DFT results

According to PBE, CsCrP₂Se₇ [C2] (external pressure of 2 GPa) has an a of 9.098 angstrom, a b of 9.953 angstrom, a c of 6.791 angstrom, a theoretical density of 4.363 g cm⁻³, a mean distance to the closest neighbouring atom of 2.358 angstrom and a shortest P nearest-neighbour distance of 2.193 angstrom. At the LDA level, W₄MoC₅ [Cm] (uniaxially strained by -2% along [010]) shows a mean density of states in a window of roughly ±0.2 eV centred on EF of 0.162 states/eV per atom. At the LDA level, TaNbN₂ [Imm2] shows an E_form of -1.50 eV/atom. At the PBE level, CrMnP₂ [P-3m1] shows a mean density of states in a window of roughly ±0.2 eV centred on EF of 0.616 states/eV per atom, an average vF of 2.802 10⁵ m/s, a spin polarisation of the electronic states near the Fermi level of -7.20 % and a highest spin moment of any atom of 1.597 μB. At the PBE level, a freestanding sheet of MnCdCl₄ shows a highest spin moment of any atom of 4.324 μB. As measured, La2O3 (P-3m1) has a highest zone-centre phonon of 408 cm⁻¹ (single crystal, Raman spectroscopy). According to MACE-MPA-0+D3(BJ) (machine-learned potential), hexagonal lanthanum sesquioxide [P-3m1] (remark: without LO-TO splitting) has a highest Γ-point phonon frequency of 419 cm-1. At the PBEsol level, ScTaP₂ [P-3m1] (biaxially strained by +3% in the (0001) plane) shows a relative change in the (0001) interplanar spacing of -2.431 %. At the PBE level, Mn₇Co [Cmmm] shows a mean density of states in a window of roughly ±0.2 eV centred on EF of 1.526 states/eV per atom, a spin polarisation of the electronic states near the Fermi level of 74.49 % and a highest spin moment of any atom of 2.119 μB. According to PBE, InAlPAs [Pmm2] has a polycrystalline shear modulus in the Voigt-Reuss-Hill approximation of 34.94 GPa, a VRH Young's modulus of 88.79 GPa, a Poisson's ratio (Hill) of 0.271, a Vickers hardness HV from an empirical formula of 5.277 GPa and a longitudinal wave velocity of the polycrystalline aggregate of 5.174 km/s. At the rVV10 level, GaSbTe3 [R3m] shows a mean density of states in a window of roughly ±0.2 eV centred on EF of 0.347 states/eV per atom. At the PBE level, MnCoNi₆ [P4/mmm] (uniaxially strained by -1% along [001]) shows a mean density of states in a window of roughly ±0.2 eV centred on EF of 1.144 states/eV per atom, a spin polarisation of the electronic states near the Fermi level of -65.01 %, a highest spin moment of any atom of 3.283 μB, an E_strained − E_unstrained of 0.488 meV per atom and a uniaxial tensile stress (negative in compression) of -1.582 GPa. At the PBE level, SnGeSe₂ [R-3m] (biaxially strained by +1.5% in the (11-20) plane) shows an a of 4.171 angstrom, a c of 20.64 angstrom, a theoretical density of 5.663 g cm⁻³, a mean distance to the closest neighbouring atom of 2.902 angstrom, a shortest Ge nearest-neighbour distance of 2.866 angstrom and a longest Ge bond length in the first coordination shell of 2.903 angstrom.